Calculated properties

Formula & Space group & System & Functional & Average volume per atom [A^3/atom] & expt. \\
\hline
GaAlP$_2$ & Pmn2$_1$ & biaxial ε$_∥$ = +3%, (001) plane & DFT (PBEsol) & 20.9 & - \\
Pb$_6$SeS$_5$ & C2/m & biaxial ε$_∥$ = +0.75%, (010) plane & PET-OMat-S (machine-learned potential) & 27.8 & - \\
Cd$_3$SeTe$_2$ & P3m1 & +2% [0001] uniaxial strain & bond-order (force field) & 32.0 & - \\
Li$_8$SiGeO$_8$ & Amm2 & -0.5% [010] uniaxial strain & DFT (PBE) & 9.5 & - \\
LiCuO & Cmme & - & SevenNet-l3i5 (machine-learned potential) & 12.7 & LiCuO (I4/mmm): volume = 11.50 Å³/atom (diffraction) \\
Al$_4$As$_3$Sb & Cm & - & DFT (LDA) & 23.7 & - \\
LaOs$_3$Si$_2$ & P6/mmm & - & WC & 16.8 & - \\
AlGaPAs & Pmc2$_1$ & - & PBE+D3 & 22.0 & - \\
TaV$_2$MoO$_6$ & R3 & -0.5% [0001] uniaxial strain & DFT (PBE) & 10.6 & - \\
WMoN$_2$ & P$\bar{3}$m1 & - & PET-OMat-S (machine-learned potential) & 10.1 & - \\
FeCo$_9$ & Amm2 & -1% [010] uniaxial strain & EAM (force field) & 11.1 & - \\
SrRuO3 & Imma & - & PET-OMat-S (machine-learned potential) & 12.4 & SrRuO3 (Pnma): volume = 12.08 Å³/atom (diffraction) \\
YFeNi4Se8 & F-43m & - & MACE-MPA-0 (machine-learned potential) & 20.8 & - \\
KLaHfBiO$_6$ & F$\bar{4}$3m & - & DFT (PBEsol) & 14.8 & - \\
GeSiO$_4$ & Cmmm & - & DFT (PBEsol) & 8.6 & - \\
SiO2 & C2221 & - & rigid-ion Morse (force field) & 15.2 & volume = 15.08 Å³/atom (diffraction) \\
KBr & Pm-3m & - & DFT (PBEsol) & 30.4 & KBr (Fm-3m): volume = 35.94 Å³/atom (diffraction) \\
wurtzite zinc sulfide & P6$_3$mc & - & DFT (PBEsol) & 19.3 & volume = 19.81 Å³/atom (diffraction) \\
SrCdSnH$_2$ & P3m1 & - & DFT (PBEsol) & 18.4 & - \\
Si$_3$Se$_2$O$_4$ & C2 & - & DFT (PBE) & 18.2 & - \\
TiNb$_5$W$_2$C$_4$ & Pm & - & AM05 & 13.2 & - \\
2H Cu$_3$Al martensite & - & - & MACE-MPA-0 (machine-learned potential) & 12.4 & - \\
WCrB$_8$ & C2/m & - & DFT (PBE) & 8.0 & - \\
TiWN$_2$ & R$\bar{3}$m & - & DFT (r2SCAN) & 9.8 & - \\
Sr$_2$ZnN$_2$ & I4/mmm & biaxial ε$_∥$ = +2%, (001) plane & optB88-vdW & 19.7 & unstrained Sr2ZnN2 (I4/mmm): volume = 19.24 Å³/atom (diffraction) \\
LaYTa$_2$O$_8$ & P2 & biaxial ε$_∥$ = -2%, (010) plane & MACE-MPA-0 (machine-learned potential) & 13.2 & - \\
Fe$_2$Pt$_2$PdNi$_3$ & Pmm2 & -1.5% [001] uniaxial strain & PET-OMat-S (machine-learned potential) & 12.9 & - \\
TaNbSe$_8$ & P422 & - & DFT (PBE) & 23.3 & - \\
Al4O3 & P21/m & - & DFT (LDA) & 11.9 & - \\
Ge2Al2O5 & P-3m1 & - & DFT (LDA) & 10.7 & - \\
tetragonal beryllium sulfate & - & under an applied pressure of 4 GPa & DFT (PBE) & 11.0 & BeSO4 (I-4) at ambient pressure: volume = 11.59 Å³/atom (diffraction) \\
2H-silicon carbide & - & wurtzite-type initial configuration & DFT (LDA) & 10.3 & volume = 10.34 Å³/atom (diffraction) \\